RPBE+D3 run on (010) AlAs2In2P surface in Cm, 4.2 Å thick layer finished: calculated band gap = 1.9 eV
PBEsol run on C5Hf8 in R-3m (remark: doubtful: the average over energy may be far from the value at the Fermi level itself, and can even change the other way) finished: density of states within about 0.4 eV of the Fermi level = 0.391 states/eV per atom
HSE06@PBE run on (11-20) AuC4IrRb4 surface in P-3m1, 8.3 Å thick layer (remark: doubtful: the k-mesh, or the interpolation on it, may be too coarse) finished: ionization potential = 2.7 eV
PBEsol run on (010) AgNi3Zn4 surface in Cmmm, 18.0 Å thick layer finished: surface energy = 2.0 J/m²
r2SCAN run on AlB3P4 in P-43m finished: volume = 14 Å³ per atom
PET-MAD-S 1.6+D3(BJ) (machine-learned potential) run on Se8Sn3Zr in P-3m1 finished: lowest optical phonon at the zone centre (negative if imaginary) = 58.01 cm⁻¹
GFN1-xTB (tight binding) run on As2B6N3P in P31m finished: hole mass (harmonic mean over directions) = 0.314 m_e, shear modulus (Hill average) = 139.8 GPa, Young's modulus (Hill average) = 345.7 GPa, highest zone-centre vibration of the computed cell = 937.7 cm⁻¹, energy of mixing from B2NP and B2NAs in the P3m1 structure = 11.24 meV/atom, Poisson's ratio (Hill average) = 0.236
PBEsol run on Cd2Mg2SeTe3 in Cm (remark: doubtful) finished: static dielectric constant = 9
PBEsol run on Rb2SiBrI5 in I4mm, (100) surface, 3.9 Å film finished: surface energy = 0.1 J/m²
PBEsol run on As4SeTi4Zn in I4/mmm finished: density of states within about 0.2 eV of the Fermi level = 0.808 states/eV per atom
r2SCAN run on Co2NiSi6 in P-3m1 finished: density of states within about 0.2 eV of the Fermi level = 0.209 states/eV per atom
PBEsol run on (11-20) ordered In0.4Al0.6As surface in R3m, 6.2 Å thick layer finished: electron affinity = 4.9 eV
r2SCAN run on Co2CrO6Pd3 in C2/m finished: net magnetic moment = 0.2 μB per atom
PBE run on CuGaSSe in P4/mmm finished: density of states within about 0.4 eV of the Fermi level = 0.368 states/eV per atom
r2SCAN+D3(BJ) run on (110) NaCl-type sodium hydride surface, 11.9 Å thick layer finished: electron affinity = 0.9 eV
vdW-DF-cx run on Au3La in P63/mmc finished: calculated band gap = 0.0 eV
PBE0 run on Mo4SSeTe6 in Pm finished: calculated widest gap near the Fermi level = 1.554 eV, calculated gap between filled and empty levels = 1.554 eV
PBEsol run on (100) AgHfTi surface in I4mm, 6.1 Å thick layer finished: work function = 3.7 eV
LDA run on CSiTi2 in Pmm2, neutral Vac_{Ti} center (12-fold site), +0.8% biaxial epitaxial strain on (001) (ordered-phase indexing), 32-atom simulation cell, elemental phases as reference (remark: doubtful: it includes the strain energy of another functional's geometry) finished: formation energy = 2.7 eV
optB88-vdW run on BiScSe2Te in R3m, ultrathin sheet, 2L (remark: doubtful) finished: electron affinity = 6.0 eV
PBEsol run on MoNb in Cmm2 finished: density of states within about 0.4 eV of the Fermi level = 0.713 states/eV per atom
LDA run on (10-10) rubidium hexafluorostannate surface in P-3m1, 10.7 Å thick layer (remark: doubtful: it includes the strain energy of another functional's geometry) finished: surface energy = 0.3 J/m²
PBE run on AuCu3Sn4 in C2/m, (010) surface, 4.3 Å film finished: work function = 4.4 eV
r2SCAN+rVV10 run on Bi2GeTe4, Br_{Te} center (next to 6 Bi) in a sheet, in-plane strain εxx = εyy = +3%, 6.25% Br (remark: doubtful: the moment doesn't fit the electron count, so bands are partly filled on this k-mesh) finished: net spin moment of the cell = 0.555 μB, largest spin moment on one atom = 0.045 μB
TPSS run on SnGe4SeTe4 in Cm, neutral Se-on-Ge antisite (site 3 of 4), 30-atom cell, from the pure elements (remark: doubtful: it includes the strain energy of another functional's geometry) finished: formation energy = 1.1 eV
PBEsol run on Co3PdSi4 in R3, Ru_{Co} center, substitution level 1/12 finished: density of states within about 0.4 eV of the Fermi level = 0.321 states/eV per atom
AM05 run on Ni3PbS2Sn in R-3m finished: formation energy = -0.4 eV per atom
PBE run on (001) LiScTe4 surface in P21/c, 3.5 Å thick layer finished: calculated band gap = 0.1 eV
PBE run on (101) Bi2Cu surface in I4/mcm, 11.0 Å thick layer finished: work function = 4.1 eV
PBE run on In6Al in C2/m finished: lattice constant a = 11.66 Å, lattice constant b = 3.331 Å, lattice constant c = 9.406 Å, density = 6.510 g/cm³, mean distance to the nearest neighbour = 3.162 Å, β of the conventional cell = 91.15 °
RPBE run on NbS2Se2V, ultrathin sheet (remark: doubtful) finished: net magnetic moment = 0.2 μB per atom
PBE run on rhodium silicide in P21/c finished: lattice constant a = 4.607 Å, lattice constant b = 4.597 Å, lattice constant c = 5.612 Å, density = 8.094 g/cm³, mean distance to the nearest neighbour = 2.421 Å, β of the conventional cell = 115.3 ° [lab value: a = 4.589, b = 4.573, c = 5.524 Å (powder, on the paper's own axes); RhSi (B20, P213): density = 8.5 g/cm³ (X-ray density)]